Simulation summary

| Crystal | Symmetry | System | Theory | Remark | Result | observed |
|---|---|---|---|---|---|---|
| trigonal Hf2TiO6 | P-3m1, trigonal | - | MACE-MPA-0 (machine-learned potential) | - | ΔHf -3.41 eV atom⁻¹ | - |
| monoclinic ordered PbGeS1.5Se1.5 | C2/m, monoclinic | - | rev-vdW-DF2 | - | ΔHf -0.25 eV atom⁻¹ | - |
| TaNb3N4 | R-3m | at 7.5 GPa | r²SCAN | - | lattice parameter a 3.099 Å; cell length c 30.25 Å; density 10.21 g/cm3; average nearest-neighbor distance 2.178 Å; shortest bond length from N to its first coordination sphere 2.161 Å; d_max from N to its first coordination shell 2.218 Å | - |
| W6MoN7 | P-6m2 | +2% biaxial strain in the (11-20) plane | optB86b-vdW | - | DOS near EF (about ±0.4 eV) 0.540 states/eV per atom | - |
| tetragonal SrMnBi2 | I-4m2, tetragonal | under uniaxial strain of +0.75% in the [110] direction | GGA-PBEsol | - | mean strain normal to the load axis -0.197 % | - |
| tetragonal KBiTi2O6 | P4/mmm, tetragonal | at a pressure of 2.5 GPa | GGA-PBEsol | doubtful | hole effective mass (harmonic mean over directions) 1.508 mₑ | - |
| MnFeP2Te6 | - | free-standing 2D crystal | GGA-PBEsol | - | DOS near EF (about ±0.2 eV) 0.336 states/eV per atom; largest local magnetic moment (spin contribution) 3.955 μB | - |
| cubic VFe2Sn | Fm-3m, cubic | - | r²SCAN | not the ground state; doubtful | magnetization M 0.77 Bohr magnetons per atom | - |
| rhombohedral Mg4Cd3O7 | R-3m, rhombohedral | - | r²SCAN | - | calculated min. direct gap 1.327 eV | - |
| monoclinic BiSbTe3 | P2/m, monoclinic | under uniaxial strain of +1% in the [010] direction | PBE+D3(BJ) | - | stress along the uniaxial loading direction (positive for tension) 0.523 GPa | - |
| monoclinic Ti2ZrWSi4 | Pm, monoclinic | - | PET-OMat-S (machine-learned potential) | without LO-TO splitting | highest Γ-point phonon frequency 440 cm⁻¹ | - |
| orthorhombic CaCdZn2O4 | Amm2, orthorhombic | (010) in-plane biaxial strain of -1.5% | GGA-PBEsol | - | lattice parameter a 3.383 Å; unit-cell edge length b 8.064 Å; cell length c 8.527 Å; density 4.958 g/cm3; average nearest-neighbor distance 2.015 Å; shortest bond length from Zn to its first coordination sphere 1.968 Å | - |
| CaPb3Se2S2 | P4/mmm | - | LAK | - | hole effective mass (harmonic mean over directions) 0.137 mₑ | - |
| tetragonal ordered Pt3Sb0.5P0.5 | I4mm, tetragonal | - | PET-OMAD-S (machine-learned potential) | - | cell volume per atom 15.8 Å³/atom | - |
| Ge3Si3N8 | Pm | +3% shear strain between [100] and [010] | GGA-PBEsol | - | electron effective mass 0.37 mₑ | - |
| rhombohedral ScSb3Se4Te2 | R3m, rhombohedral | - | PBE+D3(BJ) | - | lattice parameter a 4.045 Å; cell length c 57.63 Å; density 5.986 g/cm3; average nearest-neighbor distance 2.853 Å; shortest bond length from Sb to its first coordination sphere 2.786 Å; d_max from Sb to its first coordination shell 3.046 Å | - |
| InGaSeTe | P-3m1 | -1% biaxial strain in the (0001) plane | B3LYP | - | calculated bandgap energy 1.08 eV | - |
| rhombohedral BiRuFe2O6 | R3, rhombohedral | at a pressure of 5 GPa | WC | not the ground state | magnetization M 0.69 Bohr magnetons per atom | - |
| rhombohedral gallium arsenide | R-3m, rhombohedral | - | GFN1-xTB (tight binding) | - | elastic stiffness c44 25.77 GPa; Poisson's ratio νH in the Hill approximation 0.280; Vickers hardness predicted by an empirical model 3.883 GPa; polycrystalline longitudinal sound velocity 4.223 km/s; polycrystalline transverse sound velocity 2.335 km/s; Debye temperature from elastic constants 263.3 K | GaAs (F-43m): Poisson's ratio = 0.24, longitudinal speed of sound = 5.24 km/s, transverse speed of sound = 3.35 km/s (300 K); GaAs (cubic, F-43m): Knoop hardness = 750 kgf/mm², or 7.35 GPa (298 K), Debye temperature = 344 K |
| Li8VO6 | R-3 | +1% biaxial strain in the (0001) plane | SevenNet-0 (machine-learned potential) | - | E_strained − E_unstrained 0.954 meV/atom; mean in-plane normal stress in the tension-positive convention 1.777 GPa | - |
| rhombohedral Cu2V3TaO8 | R-3m, rhombohedral | - | PBE+U | - | lattice parameter a 6.095 Å; cell length c 15.15 Å | - |
| α-quartz silica | P3121, trigonal | - | LDA | doubtful: it includes the strain energy of another functional's geometry | structural energy difference relative to the P41212 form -25.87 meV/atom | - |
| trigonal SnSi2 | P3m1, trigonal | (0001) in-plane biaxial strain of -3.6% | GGA-PBEsol | - | DOS near EF (about ±0.4 eV) 0.260 states/eV per atom | - |
| monoclinic cobalt monogermanide | - | (001) in-plane biaxial strain of -0.8% | GGA-PBEsol | - | d_max from Ge to its first coordination shell 2.462 Å; out-of-plane strain normal to (001) 0.540 % | - |
| ferberite (FeWO4) | P2/c | no spin | GGA-PBE | - | cell volume per atom 10.2 Å³/atom | FeWO4 (P2/c): volume = 11.25 Å³/atom (diffraction) |
| tetragonal TiNbCo6 | P4/mmm, tetragonal | - | SevenNet-l3i5 (machine-learned potential) | without LO-TO splitting | highest Γ-point phonon frequency 249 cm⁻¹ | - |
| tetragonal ordered HfSn0.25Ge0.25Si0.5O4 | P-4m2, tetragonal | (001) in-plane biaxial strain of +0.75% | GGA-PBE | - | E_strained − E_unstrained 1.210 meV/atom; mean in-plane normal stress in the tension-positive convention 2.455 GPa | - |
| rhombohedral PtNi2TeO6 | R3, rhombohedral | under uniaxial strain of -1.6% in the [11-20] direction | GGA-PBE | - | largest local magnetic moment (spin contribution) 1.545 μB; E_strained − E_unstrained 1.136 meV/atom; stress along the uniaxial loading direction (positive for tension) -1.856 GPa | - |
| Sn2STe | Pm | -1.5% biaxial strain in the (010) plane | GGA-PBEsol | - | lattice parameter a 4.375 Å; unit-cell edge length b 4.271 Å; cell length c 6.112 Å; density 5.803 g/cm3; average nearest-neighbor distance 2.763 Å; shortest bond length from S to its first coordination sphere 2.630 Å | - |
| LaAl2Ga2 | P-3m1 | - | SevenNet-l3i5 (machine-learned potential) | - | lowest optical-branch frequency at the BZ center (negative for an imaginary mode) 57.20 cm⁻¹ | - |
| monoclinic Na3PS2Se2 | P21, monoclinic | - | LAK | doubtful: it includes the strain energy of another functional's geometry | ΔHf -1.00 eV atom⁻¹ | - |
| monoclinic CuInW2O8 | P2, monoclinic | - | GGA-PBEsol | - | calculated bandgap energy 0.64 eV | - |